Task: estimate the PET-OMAD-S (machine-learned potential) result for LaScO3 in P-6m2.
Answer: volume 18.6 Å³ per atom
Experimentally, LaScO3 (Pnma) has a volume of 13.31 Å³/atom (diffraction).

Task: estimate the LDA result for cadmium dolomite (CdMgC2O6).
Answer: volume 9.9 Å³ per atom
When it is measured, the volume is 10.30 Å³/atom (diffraction).